Formula, Symmetry, System, Method, Remark, Result, expt.
brownmillerite Ba2In2O5, -, -, HSE06 hybrid DFT, -, theoretical largest gap near E_F 2.288 eV; theoretical gap between the highest occupied and lowest unoccupied levels 2.288 eV, "optical gap = 2.94 eV (at an unstated temperature, by diffuse reflectance spectroscopy, on a polycrystal)"
In6P3AsSb2, Pm, "N substituting for P (site 2 of 3), 1 in 6", DFT (PBEsol), doubtful: it includes the strain energy of another functional's geometry, substitutional energy 1.36 eV, -
TaRu3B, Pm-3m, "point defect Mo_Ta, 1 in 8", HSE06 hybrid DFT, -, average DOS within approximately ±0.4 eV of the Fermi level 0.227 states/eV per atom, -
CrMn2InN, Cmmm, "neutral point defect Mn_N, 30-atom cell", PBEsol+DMFT, -, largest long-lived d-shell local moment in the paramagnetic state 1.951 μ_B; largest unscreened (instantaneous) d-shell local moment 2.676 μ_B, -
Cd2SnO4, C2/m, "neutral point defect V_Cd, 28-atom cell", BLYP, -, total spin moment per cell 2 μ_B; maximum atom-resolved spin moment 0.511 μ_B, -
Ca2LaAu2, -, "film with its surfaces parallel to the (101) planes, about 8 Å thick (on the ordered crystal's own axes), with Sr for the outermost Ca", DFT (PBEsol), -, average DOS within approximately ±0.2 eV of the Fermi level 0.915 states/eV per atom, -
Sc2Pd2Ag, P4/mbm, "neutral B interstitial, 30-atom cell, from the pure elements", optB88-vdW, doubtful: it includes the strain energy of another functional's geometry, E_form 1.19 eV, -
Cd6STe5, C222, "neutral point defect V_Te (site 1 of 3), 24-atom cell", r2SCAN meta-GGA, -, mean outward NN displacement Δr around the defect -0.074 Å; maximum atomic displacement in the host lattice 1.042 Å, -